Simulation summary

When La4FeSb2Se10 (Pbcm) is calculated with r2SCAN, corrected for spin-orbit coupling, the calculated energy gap is 0.4 eV.
As measured, In (I4/mmm) has a = 4.594 Å (face-centred tetragonal, face-centred tetragonal cell). We ran AM05 on In (I4/mmm) and found that its unit-cell edge length a is 3.191 Å and its unit cell dimension c is 5.025 Å.
Experimentally, HoNiSb (F-43m) has a = 6.262 Å (powder). When HoNiSb (F-43m) is calculated with MS2, the unit-cell edge length a is 6.239 Å.
We ran B3LYP on perovskite KZnF3 and found that its calculated energy gap is 6.4 eV.
In experiments on Sc5Pb3 (P63/mcm), a = 8.467, c = 6.158 Å (diffraction). When Sc5Pb3 (P63/mcm) is calculated with vdW-DF-cx, the unit-cell edge length a is 8.456 Å and the unit cell dimension c is 6.104 Å.
When eta-Ti4Ni2O is calculated with revPBE+D3, the enthalpy of formation is -1.1 eV per atom.
We ran r2SCAN+D4 on Ta2AlC MAX phase (remark: without LO-TO splitting) and found that its highest phonon wavenumber at q = 0 (without LO–TO splitting) is 670 cm⁻¹.
We ran HSEsol on TiCl4 (P2_1/c) and found that its calculated energy gap is 4.9 eV.
We ran SCAN on SmScO3 (Pnma) and found that its G (polycrystalline average) is 91.3 GPa, its aggregate Young's modulus is 234 GPa, its isotropic Poisson ratio ν is 0.284, its C11 is 312 GPa, its C12 is 123 GPa and its C13 is 131 GPa.
Experimentally, AsI3 (R-3) has a formation enthalpy of -58.2 kJ/mol (D0_5, trigonal, 298 K). When AsI3 (R-3) is calculated with DFT-PBEsol (remark: it relaxed far from the starting structure), the enthalpy of formation is -0.2 eV per atom.
When W10O29 (P2/m) is measured, the formation enthalpy is -16200 kJ/mol for W20O58 (monoclinic). We ran HSE06+D3 on W10O29 (P2/m) and found that its enthalpy of formation is -2.0 eV per atom.
In experiments on ZrPt (Cmcm), the formation enthalpy is -190 kJ/mol. When α-ZrPt is calculated with vdW-DF3-opt2, the enthalpy of formation is -1.1 eV per atom.
In experiments on TlPbI3 (Cmcm), the optical gap is 2.17 eV (at an unstated temperature, by optical absorption, on a single crystal). We ran B3LYP on TlPbI3 (Cmcm) and found that its calculated smallest valence-to-conduction band separation at the same k-point is 3.35 eV.
Experiment gives K2Hg(CN)4 (Fd-3m) a formation enthalpy of -32.2 kJ/mol. We ran DFT-PBE on K2Hg(CN)4 (Fd-3m) and found that its enthalpy of formation is 0.0 eV per atom.
We ran DFT-HSE06 on Cr5Ge3 (I4/mcm) and found that its enthalpy of formation is -0.1 eV per atom.
In the lab, NiF2 (P42/mnm) shows a = 4.65, c = 3.08 Å (rutile). We ran r2SCAN-L on rutile NiF2 (P42/mnm) and found that its unit-cell edge length a is 4.666 Å and its unit cell dimension c is 3.089 Å.